At the DFT-PBE level, CsFeGeO4 (Cm) shows a maximum magnetic moment on an individual atom of 3.55 Bohr magnetons, a μ_0M_s of 0.00 T and an energy by which FM order is favored over the best competing order of -52.2 meV per magnetic atom.
According to r²SCAN+U, KMnOF3 (Pmmm) has a maximum magnetic moment on an individual atom of 2.25 Bohr magnetons, a μ_0M_s of 0.00 T and an energy by which FM order is favored over the best competing order of -89 meV per magnetic atom.
According to r²SCAN+U+rVV10, Mn2FeCl6 (manganese iron chloride) (Pbcn) has a maximum magnetic moment on an individual atom of 4.47 Bohr magnetons, a μ_0M_s of 0.00 T and an energy by which FM order is favored over the best competing order of -34 meV per magnetic atom.
According to r²SCAN+U, CoGeO3 (Fdd2) has a maximum magnetic moment on an individual atom of 2.57 Bohr magnetons, a μ_0M_s of 0.00 T and an energy by which FM order is favored over the best competing order of -3.4 meV per magnetic atom. Experiment gives CoGeO3 (C2/c) an ordered moment of 4.39 μB (single crystal, for Co, 3 K, single-crystal neutron diffraction).
At the DFT-PBE level, YCrV2O6 (yttrium chromium vanadium oxide) (C2/c) shows a maximum magnetic moment on an individual atom of 2.37 Bohr magnetons, a μ_0M_s of 0.00 T and an energy by which FM order is favored over the best competing order of -6 meV per magnetic atom.
At the DFT-HSE06 level, BaYCuMnO5 (P4/nmm) shows a maximum magnetic moment on an individual atom of 3.15 Bohr magnetons, a μ_0M_s of 0.00 T and an energy by which FM order is favored over the best competing order of -12 meV per magnetic atom.
At the DFT-r2SCAN level, Cs2CuO3 (cesium copper oxide) (C2/m) shows a maximum magnetic moment on an individual atom of 0.31 Bohr magnetons, a μ_0M_s of 0.00 T and an energy by which FM order is favored over the best competing order of -3 meV per magnetic atom.
At the DFT-r2SCAN level, the Ce-Th compound CeTh7 (Fm-3m) shows a maximum magnetic moment on an individual atom of 0.68 Bohr magnetons, a μ_0M_s of 0.03 T, a magnitude of the spin polarization at the Fermi level of 13 % and an energy by which FM order is favored over the best competing order of 0.0 meV per magnetic atom.
At the DFT-r2SCAN level, MgMn3Sb2 (magnesium manganese antimonide) (P4/nmm) shows a maximum magnetic moment on an individual atom of 4.33 Bohr magnetons, a μ_0M_s of 0.28 T, a magnitude of the spin polarization at the Fermi level of 62 % and an energy by which FM order is favored over the best competing order of -92 meV per magnetic atom.
According to r²SCAN+U, FeAu3F6 (iron gold fluoride) (P-31m) has a maximum magnetic moment on an individual atom of 4.04 Bohr magnetons, a μ_0M_s of 0.00 T and an energy by which FM order is favored over the best competing order of -19 meV per magnetic atom.
According to r²SCAN+rVV10, Mn3Rh4As (Im-3m) has a maximum magnetic moment on an individual atom of 3.91 Bohr magnetons, a μ_0M_s of 1.48 T, a magnitude of the spin polarization at the Fermi level of 91 % and an energy by which FM order is favored over the best competing order of 20 meV per magnetic atom.
According to DFT-r2SCAN, Mn2S3 (manganese sulfide) (R-3c) has a maximum magnetic moment on an individual atom of 3.83 Bohr magnetons, a μ_0M_s of 1.03 T, a magnitude of the spin polarization at the Fermi level of 100 % and an energy by which FM order is favored over the best competing order of 21 meV per magnetic atom.
At the DFT-r2SCAN level, MoCoP (molybdenum cobalt phosphide) (P-62m) shows a maximum magnetic moment on an individual atom of 0.23 Bohr magnetons, a μ_0M_s of 0.06 T, a magnitude of the spin polarization at the Fermi level of 21 % and an energy by which FM order is favored over the best competing order of 2 meV per magnetic atom.
At the DFT-r2SCAN level, K7Gd4Cu4Mo8O40 (P1) (remark: the magnetic order is undecided) shows a maximum magnetic moment on an individual atom of 6.88 Bohr magnetons, a μ_0M_s of 0.01 T and an energy by which FM order is favored over the best competing order of 0.0 meV per magnetic atom.
At the r²SCAN+rVV10 level, TiVO3 (titanium vanadium oxide) (R3c) shows a maximum magnetic moment on an individual atom of 1.74 Bohr magnetons, a μ_0M_s of 0.00 T and an energy by which FM order is favored over the best competing order of -125 meV per magnetic atom.
At the DFT-r2SCAN level, LiMn3C (lithium manganese carbide) (Pm-3m) shows a maximum magnetic moment on an individual atom of 3.23 Bohr magnetons, a μ_0M_s of 0.00 T, a magnitude of the spin polarization at the Fermi level of 0.0 % and an energy by which FM order is favored over the best competing order of -95.3 meV per magnetic atom.
At the DFT-r2SCAN level, FeAu(CN)2 (R3m) shows a maximum magnetic moment on an individual atom of 2.85 Bohr magnetons, a μ_0M_s of 0.42 T, a magnitude of the spin polarization at the Fermi level of 98 % and an energy by which FM order is favored over the best competing order of 19 meV per magnetic atom.
According to DFT-PBEsol, Ca2Hg2FeO5 (calcium mercury iron oxide) (R-3m) has a maximum magnetic moment on an individual atom of 3.07 Bohr magnetons, a μ_0M_s of 0.00 T, a magnitude of the spin polarization at the Fermi level of 0.0 % and an energy by which FM order is favored over the best competing order of -152 meV per magnetic atom.
At the DFT-r2SCAN level, LaCo3B2 (lanthanum cobalt boride) (Cmcm) shows a maximum magnetic moment on an individual atom of 1.38 Bohr magnetons, a μ_0M_s of 0.34 T, a magnitude of the spin polarization at the Fermi level of 9 % and an energy by which FM order is favored over the best competing order of 0.0 meV per magnetic atom.
According to r²SCAN+U, BaFeGaO4 (barium iron gallium oxide) (P321) has a maximum magnetic moment on an individual atom of 3.67 Bohr magnetons, a μ_0M_s of 0.00 T and an energy by which FM order is favored over the best competing order of -236 meV per magnetic atom.
According to r²SCAN+U, monoclinic FePO4 has a maximum magnetic moment on an individual atom of 3.90 Bohr magnetons, a μ_0M_s of 0.00 T and an energy by which FM order is favored over the best competing order of -22 meV per magnetic atom. Experiment gives FePO4 (Pnma) an ordered moment of 4.15 μB (for Fe, at 2 K, by neutron diffraction, on a powder).
At the r²SCAN+U level, Mn2InO4 (manganese indium oxide) (R3m) shows a maximum magnetic moment on an individual atom of 4.03 Bohr magnetons and a μ_0M_s of 0.00 T.
According to DFT-r2SCAN, Fe2GaGe2 (iron gallium germanide) (C2/m) has a maximum magnetic moment on an individual atom of 2.33 Bohr magnetons, a μ_0M_s of 0.00 T, a magnitude of the spin polarization at the Fermi level of 0.0 % and an energy by which FM order is favored over the best competing order of -55 meV per magnetic atom.
At the DFT-r2SCAN level, TiMnSb (titanium manganese antimonide) (P4/nmm) shows a maximum magnetic moment on an individual atom of 3.53 Bohr magnetons, a μ_0M_s of 0.00 T, a magnitude of the spin polarization at the Fermi level of 0.0 % and an energy by which FM order is favored over the best competing order of -22 meV per magnetic atom.